InGaMgO4 (R3m), biaxially strained by +1.6% in the (0001) plane, cell otherwise fixed
functional: revTPSS
strain energy E_s: 5.860 meV per atom
average of the two in-plane principal stresses (tension taken as positive): 5.504 GPa

Zr4FeNiBi2 (Pm)
functional: MS2
density of electronic states g(E) within roughly 0.2 eV on either side of the Fermi level: 0.760 states/eV per atom

Pt6GeSi2 (Fmmm)
functional: PET-OMAD-S (machine-learned potential)
Voigt–Reuss–Hill shear modulus: 49.25 GPa
Young's modulus (Voigt–Reuss–Hill average): 137.0 GPa
Poisson's ratio (Voigt–Reuss–Hill average): 0.390
polycrystalline longitudinal elastic wave velocity v_l: 4.227 km s⁻¹
speed of sound (shear waves, polycrystal): 1.792 km s⁻¹
elastic Debye temperature θ_D: 241.2 K

La2Rh4FeSb3 (P-4m2)
functional: DFT-PBEsol
remark: without LO-TO splitting
highest-frequency Γ mode without LO–TO splitting: 247 cm-1

Pt2Te (P63/mmc)
functional: MS0
mean atomic volume: 18.9 A^3/atom

VPt3 (Pm-3m)
functional: MEAM (force field)
mean atomic volume: 14.4 A^3/atom
measured: volume 14.59 Å³/atom (diffraction)

MgPb2I6 (C2/m)
functional: DFT (LDA)
m_e*: 0.43 m0

MnNi5Zn6 (Immm)
functional: vdW-DF-cx
net magnetization: 0.27 μ_B/atom

C7H8N4Te (P21), (010) biaxial strain, ε = -1%
functional: mBEEF
remark: doubtful
hole effective mass (harmonic mean over directions): 8.371 m0

Ac2HfN2S2 (I4/mmm), under uniaxial strain of +3% in the [001] direction, other dimensions fixed
functional: DFT-PBEsol
m_e*: 0.41 m0

Mg2C3 (Pnnm)
functional: DFT-PBEsol
remark: doubtful
hole effective mass (harmonic mean over directions): 1.260 m0

Ga2Al6P6BiSb (Cm), at 1.5 GPa
functional: rSCAN
remark: doubtful: the average over energy may be far from the value at the Fermi level itself, and can even change the other way
density of electronic states g(E) within roughly 0.4 eV on either side of the Fermi level: 0.082 states/eV per atom

PuTl3 (Pm-3m), +3% biaxial strain in the (111) plane
functional: DFT-HSE06
net magnetization: 0.00 μ_B/atom

CrFCl2 (Immm), -1% biaxial strain in the (001) plane
functional: rev-vdW-DF2
net magnetization: 0.75 μ_B/atom

CrO (P42/mmc), (001) biaxial strain, ε = -0.8%
functional: DFT-HSE06
maximum local spin moment: 3.407 μB

MgNi8 (I4/mmm)
functional: SCAN+rVV10
density of electronic states g(E) within roughly 0.2 eV on either side of the Fermi level: 0.957 states/eV per atom
spin polarization around the Fermi energy: -66.35 %
maximum local spin moment: 0.640 μB

wurtzite ZnTe (P63mc), under uniaxial strain of -1% in the [11-20] direction
functional: DFT-r2SCAN
m_e*: 0.12 m0
measured: unstrained ZnTe (cubic, F-43m): electron mass 0.122 m_e

PtSc2SnO6 (R3)
functional: DFT-PBEsol
density of electronic states g(E) within roughly 0.2 eV on either side of the Fermi level: 0.599 states/eV per atom

In3Al4P4As3 (R3m)
functional: DFT-r2SCAN
m_e*: 0.36 m0

Mg6Rh2Pt (P-3m1), (0001) biaxial strain, ε = +2%
functional: PET-OMAD-S (machine-learned potential)
mean atomic volume: 17.1 A^3/atom

Fe3As (Pm-3m)
functional: DFT-HSE06
bulk elastic modulus: 139 GPa

Hf5Ti3Mo6 (Pm)
functional: PET-OMat-S (machine-learned potential)
ΔE_f: 0.04 eV atom⁻¹

Ta2Nb2VN5 (P-6m2)
functional: DFT-PBEsol
mean atomic volume: 10.2 A^3/atom

Li2Ni3As (R-3m)
functional: DFT-r2SCAN
mass per unit volume: 5.833 g/cm^3
⟨d_NN⟩: 2.461 Å
unit-cell parameter a: 4.835 Å
length of lattice vector c: 11.18 Å
Li-site bond length averaged over the 16 nearest neighbours: 2.813 Å

PdNb2S6 (C2/m), pressurized to 1 GPa
functional: r2SCAN+D3(BJ)
density of electronic states g(E) within roughly 0.2 eV on either side of the Fermi level: 0.142 states/eV per atom

Mg4CdZnS6 (P2/m), pressurized to 8 GPa
functional: DFT-HSE06
m_e*: 0.31 m0

α-CF4, (001) biaxial strain, ε = +0.5%
functional: rVV10
mean atomic volume: 12.7 A^3/atom
measured: unstrained CF4 (C2/c): volume 13.32 Å³/atom (diffraction)

C28H24N2O4S4 (P-1)
functional: rVV10
softest optical mode frequency at q = 0 (negative if unstable): 46.45 cm-1

VFe3 (Pm-3n)
functional: DFT-r2SCAN
remark: doubtful
mean atomic volume: 12.3 A^3/atom

PbHgTe2 (Amm2)
functional: r2SCAN+rVV10
mass per unit volume: 8.584 g/cm^3
⟨d_NN⟩: 3.037 Å
unit-cell parameter a: 4.437 Å
b: 4.312 Å
length of lattice vector c: 13.41 Å
Hg-site bond length averaged over the 5 nearest neighbours: 3.110 Å

SnPbMg2Se2Te2 (P3m1), (0001) biaxial strain, ε = -3%
functional: SCAN
mean atomic volume: 30.4 A^3/atom

In3Ag2Co2Sb3 (P3m1), under uniaxial strain of -1.2% in the [1-100] direction
functional: DFT-PBEsol
density of electronic states g(E) within roughly 0.2 eV on either side of the Fermi level: 0.537 states/eV per atom
strain energy E_s: 0.531 meV per atom
σ (uniaxial, tension positive): -0.651 GPa